DFT results

We ran r2SCAN meta-GGA on Sc3AuO6 [#2] and found that its calculated band gap Eg is 2.21 eV.
We ran HSEsol on Sr2Cr3As2O2 [#119] (-3% (001) biaxial strain, out-of-plane dimension fixed) and found that its average DOS within approximately ±0.2 eV of the Fermi level is 0.209 states/eV per atom, its spin polarisation in the vicinity of the Fermi level is 12.86 %, its largest on-site spin moment is 3.503 Bohr magnetons, its ΔE vs. the undeformed cell is 26.21 meV atom⁻¹ and its average in-plane stress (tensile positive) is -9.235 GPa. Experiment gives unstrained Sr2Cr3As2O2 (I4/mmm) an ordered moment of 3.34 μB (for Cr, neutron powder diffraction).
We ran r2SCAN meta-GGA on LiCu2Ge [#225] and found that its calculated band gap Eg is 0.00 eV.
We ran HSE06 hybrid DFT on TiNbMoAl [P4mm] (+1.8% shear strain between [001] and [110]) and found that its lowest zone-center optical phonon frequency (negative if imaginary) is 152.1 cm^-1.
When Ge2SSe3 [#2] is calculated with GGA-PBEsol, the calculated band gap Eg is 0.00 eV.
When VMoN2 [#149] is calculated with TPSS, the average DOS within approximately ±0.4 eV of the Fermi level is 0.479 states/eV per atom.
When CaY2Ru [#123] is calculated with DFT-LDA (remark: doubtful), the mean Fermi velocity ⟨vF⟩ is 2.586 10⁵ m/s.
We ran PET-MAD-S 1.6+D3(BJ) (machine-learned potential) on BiAsTe2S [#10] and found that its bulk modulus is 28 GPa.
We ran GGA-PBEsol on ZrFeIrIn [#216] (in the unit cell of TiFeIrIn) and found that its average DOS within approximately ±0.2 eV of the Fermi level is 0.187 states/eV per atom, its mean Fermi velocity ⟨vF⟩ is 2.739 10⁵ m/s and its largest on-site spin moment is 0.000 Bohr magnetons.
When AlAsSiSe [#156] is calculated with PET-MAD-S 1.6+D3(BJ) (machine-learned potential), the G_Hill is 23.82 GPa, the Young's modulus (Voigt–Reuss–Hill average) is 58.62 GPa, the elastic stiffness c11 is 119.6 GPa, the elastic stiffness c12 is 28.86 GPa, the elastic stiffness c13 is 12.22 GPa and the elastic stiffness c33 is 37.16 GPa.
When Pb4SSe2Te [#10] (+1.6% (001) biaxial strain, out-of-plane dimension fixed) is calculated with HISS+SOC, the calculated band gap Eg is 0.00 eV.
When Sr2CuAg [#123] is calculated with PET-OMAD-S (machine-learned potential), the mean atomic volume is 26.8 A^3/atom.